DFT results

According to r2SCAN meta-GGA, rhombohedral Ba3Mo2O9 [R-3m] has a C33 of 164.1 GPa, a C44 of 47.19 GPa, a Poisson's ratio from the Hill-averaged bulk and shear moduli of 0.267, an isotropic aggregate V_P of 5.372 km s⁻¹, a v_t (polycrystal) of 3.027 km s⁻¹ and a Debye temperature Θ_D from the average sound velocity of 414.8 K. At the r2SCAN+rVV10 level, trigonal I6Li2Re [P-31m] (remark: not the ground state) shows a C33 of 21.49 GPa, a C44 of 3.32 GPa, a max. atomic spin moment m_s of 2.310 Bohr magnetons and a Poisson's ratio from the Hill-averaged bulk and shear moduli of 0.268. At the r2SCAN meta-GGA level, tetragonal Ge [P4_32_12] shows a C33 of 93.46 GPa, a C44 of 56.78 GPa, a Poisson's ratio from the Hill-averaged bulk and shear moduli of 0.163, a theoretical Vickers hardness (H_v, empirical model) of 8.315 GPa, an isotropic aggregate V_P of 4.872 km s⁻¹ and a v_t (polycrystal) of 3.092 km s⁻¹. Experiment gives Ge (Fd-3m) a Poisson's ratio of 0.207 (isotropic average of measured elastic constants), a microindentation hardness of 800 kgf/mm² (single crystal) and a longitudinal speed of sound of 5400 m/s. Experiment gives Ge (cubic, Fd-3m) a transverse speed of sound of 3.2 km/s. According to r2SCAN meta-GGA, trigonal Hf3N6TaZr2 [P3m1] has a C33 of 570.8 GPa, a C44 of 131.0 GPa, a Poisson's ratio from the Hill-averaged bulk and shear moduli of 0.248, an isotropic aggregate V_P of 6.578 km s⁻¹, a v_t (polycrystal) of 3.807 km s⁻¹ and a Debye temperature Θ_D from the average sound velocity of 556.4 K. According to DFT (PBEsol), Sr2LaTaO6 [R-3] has a C33 of 184.3 GPa, a C44 of 38.61 GPa, a Poisson's ratio from the Hill-averaged bulk and shear moduli of 0.335, an isotropic aggregate V_P of 5.425 km s⁻¹, a v_t (polycrystal) of 2.705 km s⁻¹ and a Debye temperature Θ_D from the average sound velocity of 366.1 K. At the HSE06 hybrid DFT level, rhombohedral Cu3Rh2 [R-3m] shows a C33 of 285.1 GPa, a C44 of 62.12 GPa, a Poisson's ratio from the Hill-averaged bulk and shear moduli of 0.301, an isotropic aggregate V_P of 5.283 km s⁻¹, a v_t (polycrystal) of 2.817 km s⁻¹ and a Debye temperature Θ_D from the average sound velocity of 401.1 K. At the DFT (PBEsol) level, tetragonal CuIr5 [P4/mmm] shows a C33 of 440.1 GPa, a C44 of 206.2 GPa, a Poisson's ratio from the Hill-averaged bulk and shear moduli of 0.266, an isotropic aggregate V_P of 5.259 km s⁻¹, a v_t (polycrystal) of 2.970 km s⁻¹ and a Debye temperature Θ_D from the average sound velocity of 410.9 K. At the HSE06 hybrid DFT level, tetragonal Al4FeSc2Si2 [I4/mmm] shows a C33 of 212.1 GPa, a C44 of 58.68 GPa, a Poisson's ratio from the Hill-averaged bulk and shear moduli of 0.252, an isotropic aggregate V_P of 7.441 km s⁻¹, a v_t (polycrystal) of 4.287 km s⁻¹ and a Debye temperature Θ_D from the average sound velocity of 557.4 K. According to HSE06 hybrid DFT, tetragonal FeHf2In [P4/mmm] has a C33 of 189.5 GPa, a C44 of 38.51 GPa, a Poisson's ratio from the Hill-averaged bulk and shear moduli of 0.286, an isotropic aggregate V_P of 4.189 km s⁻¹, a v_t (polycrystal) of 2.292 km s⁻¹ and a Debye temperature Θ_D from the average sound velocity of 287.2 K. At the r2SCAN meta-GGA level, tetragonal Fe2InMn [P4/mmm] shows a C33 of 164.5 GPa, a C44 of 66.17 GPa, a max. atomic spin moment m_s of 3.574 Bohr magnetons and an atomic orbital magnetic moment (most magnetic element) of 0.005 Bohr magnetons. At the r2SCAN meta-GGA level, tetragonal Al4CoRh2 [P4/mmm] shows a C33 of 276.0 GPa, a C44 of 82.97 GPa, a Poisson's ratio from the Hill-averaged bulk and shear moduli of 0.304, an isotropic aggregate V_P of 6.574 km s⁻¹, a v_t (polycrystal) of 3.486 km s⁻¹ and a Debye temperature Θ_D from the average sound velocity of 480.5 K. According to HSE06 hybrid DFT, LaAsO3 [R3m] has a C33 of 40.77 GPa, a C44 of 13.10 GPa, a Poisson's ratio from the Hill-averaged bulk and shear moduli of 0.390, an isotropic aggregate V_P of 4.179 km s⁻¹, a v_t (polycrystal) of 1.778 km s⁻¹ and a Debye temperature Θ_D from the average sound velocity of 218.8 K. According to DFT (PBEsol), rhombohedral Br6NiSr [R-3] has a C33 of 43.19 GPa, a C44 of 8.83 GPa, a Poisson's ratio from the Hill-averaged bulk and shear moduli of 0.419, an isotropic aggregate V_P of 2.794 km s⁻¹, a v_t (polycrystal) of 1.042 km s⁻¹ and a Debye temperature Θ_D from the average sound velocity of 116.4 K. At the DFT (PBEsol) level, tetragonal I4Rb2S [I4/mmm] shows a C33 of 14.81 GPa, a C44 of 5.53 GPa, a Poisson's ratio from the Hill-averaged bulk and shear moduli of 0.257, an isotropic aggregate V_P of 2.048 km s⁻¹, a v_t (polycrystal) of 1.171 km s⁻¹ and a Debye temperature Θ_D from the average sound velocity of 109.6 K. At the HSE06 hybrid DFT level, tetragonal BaBiPRu2 [I4mm] shows a C33 of 61.03 GPa, a C44 of 31.28 GPa, a Poisson's ratio from the Hill-averaged bulk and shear moduli of 0.298, an isotropic aggregate V_P of 3.655 km s⁻¹, a v_t (polycrystal) of 1.961 km s⁻¹ and a Debye temperature Θ_D from the average sound velocity of 229.6 K. According to HSE06 hybrid DFT, Hf4Si2CO [P-3m1] has a C33 of 270.7 GPa, a C44 of 119.1 GPa, a Poisson's ratio from the Hill-averaged bulk and shear moduli of 0.273, an isotropic aggregate V_P of 5.197 km s⁻¹, a v_t (polycrystal) of 2.905 km s⁻¹ and a Debye temperature Θ_D from the average sound velocity of 390.4 K. At the DFT (PBEsol) level, Ta2W2Ir [I4/mmm] shows a C33 of 414.4 GPa, a C44 of 97.83 GPa and a Poisson's ratio from the Hill-averaged bulk and shear moduli of 0.370. At the DFT (PBEsol) level, rhombohedral CsNa2P [R-3m] (at the lattice parameters of CsNa2As) shows a C33 of 15.81 GPa, a C44 of 4.75 GPa, a Poisson's ratio from the Hill-averaged bulk and shear moduli of 0.202, an isotropic aggregate V_P of 2.943 km s⁻¹, a v_t (polycrystal) of 1.799 km s⁻¹ and a Debye temperature Θ_D from the average sound velocity of 183.6 K. At the DFT (PBEsol) level, hexagonal AuInNb [P6_3/mmc] (at the lattice parameters of NbAuAl) shows a C33 of 344.8 GPa, a C44 of 92.03 GPa, a Poisson's ratio from the Hill-averaged bulk and shear moduli of 0.337, an isotropic aggregate V_P of 5.325 km s⁻¹, a v_t (polycrystal) of 2.639 km s⁻¹ and a Debye temperature Θ_D from the average sound velocity of 347.0 K. At the DFT (PBEsol) level, hexagonal Cd3Ga2Sr [P6/mmm] shows a C33 of 76.63 GPa, a C44 of 19.45 GPa, a Poisson's ratio from the Hill-averaged bulk and shear moduli of 0.323, an isotropic aggregate V_P of 3.350 km s⁻¹, a v_t (polycrystal) of 1.712 km s⁻¹ and a Debye temperature Θ_D from the average sound velocity of 200.7 K. According to HSE06 hybrid DFT, tetragonal AgCsO [I4/mmm] (at the lattice parameters of CsAuO) has a C33 of 38.72 GPa, a C44 of 5.72 GPa, a Poisson's ratio from the Hill-averaged bulk and shear moduli of 0.334, an isotropic aggregate V_P of 2.613 km s⁻¹, a v_t (polycrystal) of 1.303 km s⁻¹ and a Debye temperature Θ_D from the average sound velocity of 144.0 K. According to DFT (PBEsol), tetragonal InMnTa2 [P4/mmm] has a C33 of 265.4 GPa, a C44 of 47.17 GPa, a Poisson's ratio from the Hill-averaged bulk and shear moduli of 0.319, an isotropic aggregate V_P of 4.500 km s⁻¹, a v_t (polycrystal) of 2.318 km s⁻¹ and a Debye temperature Θ_D from the average sound velocity of 302.9 K. At the r2SCAN meta-GGA level, tetragonal Cu2Sn4VZr [P4mm] (at the lattice parameters of ZrVCu2Ge4) shows a C33 of 303.7 GPa, a C44 of 110.0 GPa, a Poisson's ratio from the Hill-averaged bulk and shear moduli of 0.327, an isotropic aggregate V_P of 6.240 km s⁻¹, a v_t (polycrystal) of 3.163 km s⁻¹ and a Debye temperature Θ_D from the average sound velocity of 426.0 K. At the r2SCAN meta-GGA level, trigonal C2Ga2TiZr3 [P3m1] (at the lattice parameters of Zr3TiC2Sn2) shows a C33 of 183.7 GPa, a C44 of 70.74 GPa, a Poisson's ratio from the Hill-averaged bulk and shear moduli of 0.176, an isotropic aggregate V_P of 6.015 km s⁻¹, a v_t (polycrystal) of 3.773 km s⁻¹ and a Debye temperature Θ_D from the average sound velocity of 478.4 K.